First-principles data

HSE06 run on orthorhombic Lu₃B₅O₁₂ [Pmna] finished: computed direct band gap = 7.21 eV
r2SCAN run on triclinic Ca₂MnNbO₆ [P1] finished: modulus of rigidity (G) = 70 GPa, Young modulus = 185 GPa
r2SCAN run on tetragonal CrAl₃ [I4/mmm] finished: average volume per atom = 14.7 Å^3/atom
r2SCAN run on cubic Nb₆NiCu [Pm3̄] (remark: the magnetic order is undecided) finished: site magnetic moment (max.) = 0.18 μB, magnetic polarization J = 0.06 T, absolute spin polarisation at the Fermi level = 26 %
r2SCAN+rVV10 run on monoclinic InSbSiSe₅ [P2₁/c] finished: average volume per atom = 29.1 Å^3/atom
r2SCAN run on tetragonal CoSn [P4/nmm] finished: net spin moment = 0.81 μ_B/atom
r2SCAN+D4 run on hexagonal TiHg₂ [P6/mmm] finished: mass density = 12.49 g cm⁻³, E_compound − E_competing phases = 139 meV atom⁻¹, electronic DOS g(EF) = 0.50 per eV per atom
r2SCAN+rVV10 run on triclinic Na₄CdO₃ [P1̄] finished: average volume per atom = 14.7 Å^3/atom
r2SCAN+rVV10 run on trigonal AgSn₂Bi₃ [P3m1] finished: mass density = 8.41 g cm⁻³, E_compound − E_competing phases = 22 meV atom⁻¹, cohesive energy of the solid = 2.93 eV per atom, electronic DOS g(EF) = 0.13 per eV per atom
r2SCAN+U run on tetragonal Mg₄V₃O₇ [I4/mmm] finished: E(lowest collinear) − E(spin spiral) = 0.0 meV per magnetic atom, deviation from collinearity of the nearest mutually rotated spins in the spin spiral = 0.00 °, magnitude of the spin-spiral wave vector q = 0 ° per nm
r2SCAN+rVV10 run on ZrTa2O7 [Ima2] finished: mass density = 7.69 g cm⁻³, E_compound − E_competing phases = 46 meV atom⁻¹, cohesive energy of the solid = 7.55 eV per atom
r2SCAN run on tetragonal Mn₃TiN₃ [P4/mmm] finished: mass density = 5.92 g cm⁻³, E_compound − E_competing phases = 77 meV atom⁻¹, cohesive energy of the solid = 5.00 eV per atom
r2SCAN+rVV10 run on triclinic MgWMo₂Se₆ [P1̄] finished: average volume per atom = 20.3 Å^3/atom
r2SCAN run on orthorhombic CdBeSe₂(110) slab [Pna2₁] finished: surface energy per unit area = 0.37 J/m^2
r2SCAN run on orthorhombic MoMn₂GeC [Cmcm] finished: computed bandgap = 0.00 eV
r2SCAN run on tetragonal Li₄SeO₅ [I4/m] finished: compression modulus = 79 GPa
r2SCAN run on BaPd3Si5 [C2] finished: average volume per atom = 19.2 Å^3/atom
r2SCAN+U run on orthorhombic Ni₂Al₂O₅ [Pmma] finished: formation energy = -2.42 eV per atom
r2SCAN+U run on monoclinic Mn₅O₈ [C2/m] finished: average volume per atom = 10.5 Å^3/atom [measured: volume = 10.42 Å³/atom (diffraction)]
r2SCAN run on monoclinic ZnAl₂B₂ON₄ [P2₁] finished: average volume per atom = 9.8 Å^3/atom
r2SCAN+DMFT at 600 K with a fixed double counting run on TaVMn2Sb2 [P-4m2], double counting: fixed, bands: r2scan, kelvin: 600 finished: magnetic-ion share of the DMFT DOS at the gap edge where that share is smaller (0 if gapless or if a wide band sets the gap) = 0.00 %
r2SCAN+U, by a search for non-collinear orders run on rhombohedral BaFe₄O₄(AsO₄)₂ [R3m] finished: M_tot (noncollinear) = 0.00 μB per formula unit
r2SCAN run on TiTaCo6 [Fm-3m] finished: formation energy = -0.11 eV per atom
r2SCAN run on FeSi [P21/c] finished: modulus of rigidity (G) = 119 GPa, Young modulus = 296 GPa [measured: FeSi (P213): shear modulus = 116.5 GPa (ultrasonic interferometry with synchrotron X-rays), Young's modulus = 312 GPa (polycrystal, 273 K, flexural resonance)]